DFT results

Calculations on hexagonal HfSe (space group P6_3/mmc) (on the lattice of TiSe) with HISS yield a computed band gap E_g of 0.00 eV.

Calculations on SrLi6F8 (space group R-3) with DFT (r2SCAN) yield a static dielectric constant κ of 6.3.

With hybrid DFT (HSE06), we obtain for tetragonal LaRuIn5 (space group P4/mmm) (remark: without LO-TO splitting) a highest phonon wavenumber at q = 0 (without LO–TO splitting) of 192 1/cm.

With DFT (r2SCAN), we obtain for triclinic CdAl2SeTe3 (space group P1) (+3% uniaxial strain along [010], other dimensions held) a computed band gap E_g of 2.02 eV.

With DFT (r2SCAN), we obtain for monoclinic ordered Ga0.25Al0.75N (space group C2/m) (-1.5% biaxial strain in the (001) plane) a computed min. direct gap of 4.632 eV. In the lab, Ga0.25Al0.75N (alloy, wurtzite, P63mc) shows a band gap of 5.25 eV (film, 300 K, deep-UV photoluminescence).

With DFT (r2SCAN), we obtain for tetragonal MgZnSi2N4 (space group I-4) a direction-averaged lattice contribution to the thermal conductivity at 300 K of 39.87 W/(m·K), a κ_L perpendicular to c at 300 K of 40.78 W/(m·K), a lattice thermal conductivity κ_L along c at 300 K of 38.06 W/(m·K) and an average κ_L at 300 K (isotopically pure) of 42.27 W/(m·K).

Calculations on cadmium dolomite (CdMgC2O6) with r²SCAN+D4 (remark: without LO-TO splitting) yield a highest phonon wavenumber at q = 0 (without LO–TO splitting) of 1440 1/cm.

With PET-OMat-S (machine-learned potential), we obtain for orthorhombic SrCaNi2Zn (space group Imm2) a VRH shear modulus G of 25.97 GPa, a Young's modulus E in the Hill approximation of 66.02 GPa, a Poisson's ratio (Voigt–Reuss–Hill average) of 0.271, a longitudinal sound speed in the polycrystalline material of 4.066 km s⁻¹, a polycrystalline transverse sound velocity of 2.279 km s⁻¹ and a Debye temperature derived from elastic moduli of 275.4 K.

With DFT-PBEsol, we obtain for orthorhombic MgLaScZrO (space group Pmmm) an electronic density of states near the Fermi level (within about 0.4 eV) of 0.766 states/eV per atom and a frequency of the highest optical mode at Γ in the computed cell of 431.7 1/cm.

With PBEsol on HSE06 bands + SOC, we obtain for NaCl-type strontium monoselenide (-3.6% biaxial strain in the (001) plane) a μ_n (directional avg., T = 300 K) of 59.65 cm2/V·s, an average in-plane electron mobility at 300 K (strain plane) of 60.16 cm2/V·s, an out-of-plane electron mobility at 300 K under in-plane strain of 58.63 cm2/V·s, a 300 K hole mobility μ_p, avg. over crystal directions of 34.76 cm2/V·s, an in-plane averaged hole mobility μ_h (strained plane, T = 300 K) of 43.14 cm2/V·s and a mobility of holes along the normal to the strained plane at T = 300 K of 18.01 cm2/V·s.

With DFT (r2SCAN), we obtain for rhombohedral BaCuAl2 (space group R-3m) (on the lattice of BaPtAl2) an electronic density of states near the Fermi level (within about 0.2 eV) of 0.732 states/eV per atom, an average v_F of 4.285 10⁵ m/s, a Drude plasma energy ħω_p averaged over directions of 4.565 eV, a direction-averaged ρλ of 13.72 10⁻¹⁶ Ω m², an in-plane ρλ product of 12.44 10⁻¹⁶ Ω m² and a ρ_0λ along c of 17.28 10⁻¹⁶ Ω m².

With SevenNet-0 (machine-learned potential), we obtain for Ti3Ag2NiGaAl2 (space group Amm2) (remark: doubtful: it relaxed to a cell whose proportions differ from the given one's by over 8%; without LO-TO splitting) a highest phonon wavenumber at q = 0 (without LO–TO splitting) of 299 1/cm.